| Formula | Symmetry | System | Method | Remark | Result | expt. |
|---|---|---|---|---|---|---|
| Hf2MnFeIr2Al2 | P-4m2 | - | GGA-PBEsol | - | a 4.338 angstrom; unit-cell parameter c 6.123 angstrom; calculated density 13.06 g/cm³; average distance from each atom to its closest neighbor 2.651 angstrom | - |
| W2AlInO8 | Cm | - | r²SCAN | - | a 9.308 angstrom; b lattice parameter 5.961 angstrom; unit-cell parameter c 4.730 angstrom; calculated density 8.078 g/cm³; average distance from each atom to its closest neighbor 1.938 angstrom; β angle of the conventional unit cell 93.05 deg | - |
| MnFe4Al3 | P4/mmm | +1% axial strain in the [001] direction | HSE | - | calculated band gap 0.00 eV | - |
| C22H8S6 | P-1 | - | HSE06+D3 | - | calculated band gap 1.57 eV | - |
| RbCdCl3 | Pm-3m | lattice parameters set to RbMnCl3 values | HSE06+BSE | - | n at 589 nm including e–h interaction 1.905 | unstrained RbCdCl3 (Pnma): refractive index = 1.736 (powder, at 589 nm, greatest principal value, grain immersion in white light) |
| Ag2ZnI4 | Aem2 | - | PET-MAD-S 1.6 (machine-learned potential) | without LO-TO splitting | ω_max(Γ) 195 cm⁻¹ | - |
| ordered Si0.5Ge0.25Sn0.25 | Pmm2 | (001) in-plane biaxial strain of +4.5% | GFN1-xTB (tight binding) | without LO-TO splitting | ω_max(Γ) 419 cm⁻¹ | - |
| ordered Hf0.25Zr0.75O2 | P1 | (001) in-plane biaxial strain of -0.75% | GGA-PBEsol | doubtful | effective mass of electrons 1.78 m_0 | - |